{"formula": "Ti2SiGe", "sg": "Pmma", "xc": "DFT (LDA)", "density of states N(E) averaged over approximately E_F ± 0.2 eV [states/eV per atom]": 0.469}
{"formula": "S (sulfur)", "sg": "P3_221", "xc": "PET-OMat-S (machine-learned potential)", "remark": "without LO-TO splitting", "highest-frequency Γ mode without LO–TO splitting [cm⁻¹]": 487, "measured": "S (orthorhombic (rhombic), Fddd): highest zone-centre phonon = 473 cm⁻¹ (polycrystal, 300 K, Raman-active Ag internal mode, Raman scattering)"}
{"formula": "CoNi3", "sg": "I4/mmm", "xc": "DFT-PBEsol", "density of states N(E) averaged over approximately E_F ± 0.2 eV [states/eV per atom]": 1.281, "mean Fermi speed [10⁵ m/s]": 2.585, "spin polarization P close to the Fermi level [%]": -74.53, "largest on-site spin moment [Bohr magnetons]": 1.723, "measured": "CoNi3 (alloy, Fm-3m): ordered moment = 1.9 μB (for Co, neutron diffuse scattering)"}
{"formula": "Sr2HfRuO6", "sg": "P4/mcc", "case": "ε_biax = +2.4% in the (001) plane", "xc": "DFT-PBE", "remark": "doubtful: the run may have ended in a false, metastable or unconverged electronic or spin state", "density of states N(E) averaged over approximately E_F ± 0.4 eV [states/eV per atom]": 0.374, "spin polarization P close to the Fermi level [%]": -19.36, "largest on-site spin moment [Bohr magnetons]": 0.664, "energy difference ΔE with respect to the unstrained lattice [meV/atom]": 18.36, "mean in-plane normal stress in the tension-positive convention [GPa]": 6.616}
{"formula": "HfTaCSi", "sg": "R3m", "xc": "PET-MAD-S 1.6 (machine-learned potential)", "E_f [eV/atom]": -0.68}
{"formula": "Ge3SiO8", "sg": "C2/m", "case": "-0.8% uniaxial strain along [100]", "xc": "rigid-ion Morse (force field)", "energy difference ΔE with respect to the unstrained lattice [meV/atom]": 0.634, "applied uniaxial stress (σ > 0 for tension) [GPa]": -2.830}
{"formula": "In3BN4", "sg": "Cm", "xc": "DFT-HSE06", "calculated min. direct gap [eV]": 1.046}
{"formula": "CoNiSn2", "sg": "P-3m1", "xc": "DFT-PBE", "lowest Γ-point phonon frequency excluding acoustic modes (imaginary reported as negative) [cm⁻¹]": 133.4}
{"formula": "Ta3VSe10", "sg": "Pm", "xc": "DFT (LDA)", "mean first-shell distance ⟨R⟩ for the Se site [Å]": 2.481}
{"formula": "Al4Sb3P", "sg": "P-43m", "case": "ε_biax = -2% in the (001) plane", "xc": "DFT-PBEsol", "lowest Γ-point phonon frequency excluding acoustic modes (imaginary reported as negative) [cm⁻¹]": 61.53}
{"formula": "AgCdVO4", "sg": "Pnma", "case": "-2.4% uniaxial strain along [001]", "xc": "LAK", "direction-averaged hole mass m_h (harmonic mean) [m0]": 2.052}
{"formula": "TaVS5", "sg": "P2/m", "case": "at 2 GPa", "xc": "PET-OMAD-S (machine-learned potential)", "V/N [Å³ per atom]": 19.2}